| Crystal | Symmetry | System | Theory | Remark | Result | lab value |
|---|---|---|---|---|---|---|
| cobalt distannide (CoSn₂) | I4/mcm, no. 140 | +3% uniaxial deformation along [100] | DFT-PBEsol | - | atomic volume 18.0 Å3/atom | unstrained CoSn2 (I4/mcm): volume = 18.42 Å³/atom (diffraction) |
| SnPbAs₂ | R3m, no. 160 | +1.2% [112̄0]/[11̄00] shear strain | HSE12 | - | density of states within about 0.2 eV of the Fermi energy 0.355 states/eV per atom; average Fermi velocity 8.719 10⁵ m/s | - |
| Cs₂H₂Te | C2/c, no. 15 | -1% biaxial strain parallel to (010) | DFT (LDA) | - | m_e* 0.56 m₀ | - |
| chlorogermane (GeH₃Cl) | Cmc2₁, no. 36 | - | TASK | - | m_e* 0.78 m₀ | - |
| cubic calcium metasilicate perovskite | Pm3̄m, no. 221 | - | DFT-PBEsol | - | atomic volume 9.1 Å3/atom | CaSiO3 (P-1): volume = 12.56 Å³/atom (diffraction) |
| Cs₂SeCl₂Br₄ | I4/mmm, no. 139 | - | DFT-PBEsol | - | formation energy -1.19 eV per atom | - |
| MnPtNiGa | F4̄3m, no. 216 | - | PET-OMat-S (machine-learned potential) | without LO-TO splitting | top zone-centre optical mode 217 cm^-1 | - |
| CH₈N₄O₄S | P1̄, no. 2 | at p = 2 GPa | r2SCAN+D3(BJ) | doubtful | m_e* 4.10 m₀ | - |
| YCuSi | P6₃/mmc, no. 194 | - | PET-OMat-S (machine-learned potential) | - | elastic constant C44 64.32 GPa; Poisson's ratio (Voigt–Reuss–Hill average) 0.241; longitudinal sound velocity v_l (polycrystalline) 5.676 km/s; isotropic aggregate V_S 3.314 km/s; Debye temperature from elastic constants 413.6 K | - |
| BaSrAg₂Sb₂ | P3̄m1, no. 164 | - | SCAN | - | calculated E_g 0.15 eV | - |
| zincblende magnesium selenide | - | +1.12% [001]/[110] shear strain | mBEEF | - | hole conductivity effective mass (directional harmonic mean) 0.630 m₀; E_strain 0.301 meV per atom; shearing stress (τ) 0.327 GPa | - |
| AgAl2AsSe2 | I-4m2 | - | PET-OMat-S (machine-learned potential) | - | formation energy -0.55 eV per atom | - |
| Ta₂SnSi₃C₆ | P1, no. 1 | - | DFT-PBEsol | - | calculated E_g 0.00 eV | - |
| La₃FeInS₇ | P6₃, no. 173 | - | PET-OMat-S (machine-learned potential) | not the ground state | atomic volume 23.8 Å3/atom | volume = 23.27 Å³/atom (173 K, diffraction) |
| Pt₂ZnSi₂ | C2/m, no. 12 | - | DFT-r2SCAN | - | ρ 10.59 g cm⁻³; nearest-neighbor distance averaged over all atoms 2.459 Å; a-axis lattice constant 5.484 Å; unit-cell parameter b 6.835 Å; c-axis length 4.508 Å; conventional unit cell angle β 108.2 deg | - |
| scheelite-type lead tungstate | - | [001] axis strained by +1%, remaining dimensions unchanged | DFT (LDA) | - | m_e* 0.93 m₀ | - |
| LaFe | Cmcm, no. 63 | - | DFT-PBEsol | doubtful: it relaxed to a cell whose proportions differ from the given one's by over 8% | Poisson's ratio (Voigt–Reuss–Hill average) 0.361; longitudinal sound velocity v_l (polycrystalline) 3.022 km/s; isotropic aggregate V_S 1.408 km/s; Debye temperature from elastic constants 168.1 K | - |
| double perovskite Ba₂YSbO₆ | - | - | SCAN+rVV10 | doubtful | hole conductivity effective mass (directional harmonic mean) 1.356 m₀ | - |
| alpha-Ta2C | P-3m1 | - | DFT (LDA) | - | atomic volume 13.3 Å3/atom | volume = 13.77 Å³/atom (293 K, diffraction) |
| Mg₂Cu₂BiSb | P4̄m2, no. 115 | - | DFT-PBEsol | - | formation energy -0.21 eV per atom | - |
| PtPd₂Au | P4/mmm, no. 123 | - | DFT-PBEsol | - | min. optical phonon freq. at Γ (imag. as negative) 76.57 cm^-1 | - |
| SrPd5Ga2 | Immm | - | DFT-r2SCAN | - | calculated E_g 0.00 eV | - |
| rock-salt mercury sulfide | - | - | DFT-r2SCAN | - | density of states within about 0.2 eV of the Fermi energy 0.444 states/eV per atom; average Fermi velocity 5.483 10⁵ m/s | - |
| MgSnPBi | I2₁2₁2₁, no. 24 | - | PET-OMat-S (machine-learned potential) | - | atomic volume 31.2 Å3/atom | - |